tetragonal Au1 Li1 Pt1 Ti1 (I-4m2) was studied in AM05, where its cell volume per atom equals 14.8 Å^3/atom.
Within r2SCAN+D3(BJ)-ATM, tetragonal As1 In1 Pd5 (P4/mmm) is found to have a cell volume per atom of 16.0 Å^3/atom.
Within r²SCAN, AcScSO6 (P312) is found to have a cell volume per atom of 13.0 Å^3/atom.
Within MS-B86bl, tetragonal ordered Mg0.5Cd0.5SiP2 (I-4) is found to have a cell volume per atom of 21.3 Å^3/atom.
Within MS-PBEl, Sr2CuGa3 (P-6m2) is found to have a cell volume per atom of 25.4 Å^3/atom.
monoclinic Co2 Hf1 Zn1 Zr1 (C2) was studied in PET-OMat-S (machine-learned potential), where its cell volume per atom equals 15.7 Å^3/atom.
Within PET-OMat-S (machine-learned potential), BaAg2Ga3 (P6/mmm) is found to have a cell volume per atom of 22.2 Å^3/atom.
Within r2SCAN+D4, trigonal Cd2 Mg1 S3 (P-3m1) (biaxially strained by -1.5% in the (0001) plane) is found to have a cell volume per atom of 18.9 Å^3/atom.
rhombohedral C1 Ge4 (R3m) was studied in HSE12, where its cell volume per atom equals 18.2 Å^3/atom.
Within MS-B86bl, trigonal C5 Si3 Ta2 (P3m1) is found to have a cell volume per atom of 12.0 Å^3/atom.
Within PET-OMat-S (machine-learned potential), Ti3CuAl2 (P3m1) is found to have a cell volume per atom of 16.2 Å^3/atom.
cubic Bi1 In1 O2 Y6 (Fm-3m) was studied in LDA, where its cell volume per atom equals 20.7 Å^3/atom.
HfAuAl (F-43m) was studied in rSCAN, where its cell volume per atom equals 20.2 Å^3/atom.
Within r2SCAN+rVV10, orthorhombic ordered GeSe0.5S0.5 (Pmc21) is found to have a cell volume per atom of 22.4 Å^3/atom.
orthorhombic Ag3 Al1 Ga2 Li3 Sc3 (Imm2) was studied in GGA-PBEsol, where its cell volume per atom equals 16.2 Å^3/atom.
Within GGA-PBEsol, trigonal K2 Mg2 O7 Si2 (P-31m) (under 3 GPa pressure) is found to have a cell volume per atom of 11.1 Å^3/atom.
Within AM05, tetragonal Ba2 Ga1 O4 (I4/mmm) is found to have a cell volume per atom of 15.3 Å^3/atom.
Within HSE, rhombohedral Ca1 Ge2 Ir1 (R-3m) is found to have a cell volume per atom of 19.5 Å^3/atom.
Within SOGGA, rhombohedral La2 Ru1 Se1 (R-3m) is found to have a cell volume per atom of 26.2 Å^3/atom.
Within r²SCAN, Hf3Ge3N8 (R-3m) (-3% biaxial strain in the (11-20) plane) is found to have a cell volume per atom of 11.3 Å^3/atom.
Within rev-vdW-DF2, hexagonal Ga2 La1 Rh3 (P6/mmm) is found to have a cell volume per atom of 17.5 Å^3/atom.
tetragonal Ba1 Cu2 Ga1 S4 (I-42m) was studied in PET-OMAD-S (machine-learned potential), where its cell volume per atom equals 20.5 Å^3/atom.
lithium niobate-type magnesium titanium trioxide was studied in LDA, where its cell volume per atom equals 9.9 Å^3/atom. When MgTiO3 (R-3) is measured, the volume is 10.25 Å³/atom (diffraction).
Within r²SCAN, tetragonal ordered W0.4Mo0.6 (I4/mmm) is found to have a cell volume per atom of 15.7 Å^3/atom.
Within rSCAN, ScHfSnN (P-6m2) is found to have a cell volume per atom of 16.6 Å^3/atom.
tetragonal Al5 Sr2 Zn3 (P-4m2) was studied in WC, where its cell volume per atom equals 20.6 Å^3/atom.
Within HSE, cubic Ag1 F6 Fr2 Ga1 (Fm-3m) (biaxially strained by +1.5% in the (111) plane) is found to have a cell volume per atom of 18.5 Å^3/atom.
HgBiOTe (Cmme) (at 1.5 GPa) was studied in MACE-MPA-0 (machine-learned potential), where its cell volume per atom equals 23.4 Å^3/atom.
Within optB88-vdW, rhombohedral stannic sulfide (R-3m) (under uniaxial strain of +3% in the [1-100] direction) is found to have a cell volume per atom of 23.7 Å^3/atom.
trigonal Mo1 S3 Te1 Ti1 (P3m1) (under 4 GPa pressure) was studied in HSE06+D3(BJ), where its cell volume per atom equals 17.5 Å^3/atom.
Within GGA-PBEsol, SrAgI2Br (C2) is found to have a cell volume per atom of 34.6 Å^3/atom.
Within LDA, tetragonal Cd1 S4 Sn3 (P4/mmm) is found to have a cell volume per atom of 22.2 Å^3/atom.